1. SiCl₄ (No. 217), on the lattice of SiBr4: HSE06+D3 calculated energy band gap 7.25 eV
2. SiSSe (No. 6): RPA@r2SCAN energy relative to the ordered Pmm2 structure -5.968 meV per atom
3. Pd2Ge (P63/mmc), on the lattice of Pd2Sn: AM05 density of states within about 0.2 eV of the Fermi energy 0.625 states/eV per atom
4. WSn2S6 (C2/m): r2SCAN+rVV10 ρ_calc 5.069 g cm⁻³, average nearest-neighbor distance 2.467 Å, a 16.06 Å, lattice parameter b 3.526 Å, c 7.252 Å, lattice angle β of the conventional cell 101.8 degrees
5. CaBiSe₂Br (No. 12): AM05 calculated energy band gap 1.51 eV
6. Sr₂ZnPBi (No. 11): PBEsol minimum optical phonon frequency ω_min at the Γ point (imaginary modes negative) 38.54 cm⁻¹
7. MoSi2-type Cr₂Al: HSE06 cell volume per atom 12.2 Å3/atom
8. Rh₇Li (No. 225): r²SCAN formation energy from the elements -0.06 eV/atom
9. C₁₆H₁₂N₈Se₂ (No. 2), at 3 GPa: SCAN0 calculated energy band gap 3.60 eV
10. Ni₅GaSi (No. 123): PBEsol+DMFT max. long-lived d moment (PM state) 0.158 Bohr magnetons, largest equal-time local magnetic moment of any d shell 0.999 Bohr magnetons, mass enhancement factor 1.433
11. Pb2SnTi3O9 (P4/mmm): PBE0 calculated energy band gap 3.04 eV
12. MgNb2Pt9 (P4/mmm): HSE06 density of states within about 0.4 eV of the Fermi energy 0.282 states/eV per atom
13. Pb₂FeTaO₆ (No. 123): LDA (remark: not the ground state) density of states within about 0.2 eV of the Fermi energy 0.322 states/eV per atom, degree of spin polarisation around E_F -55.79 %, max. atomic spin moment m_s 2.461 Bohr magnetons; vs measured: Pb2FeTaO6 (alloy, R3m): ordered moment 3.08 μB (for Fe, 10 K, neutron powder diffraction)
14. Sr2ZrTaO6 (Fm-3m), on the lattice of Ba2ZrTaO6: PBEsol B_0 151 GPa
15. Ag₂AuI₃Br₂ (No. 2), on the lattice of K2AuI3Br2: HSE06 calculated minimum direct energy gap 1.009 eV
16. Mn₃N₂ (No. 139), +2% biaxial strain in the (001) plane, other dimensions held: PBEsol+DMFT (remark: not the ground state; doubtful: a control may not isolate what it is meant to, or may not be quite as described) max. long-lived d moment (PM state) 3.713 Bohr magnetons, largest equal-time local magnetic moment of any d shell 3.884 Bohr magnetons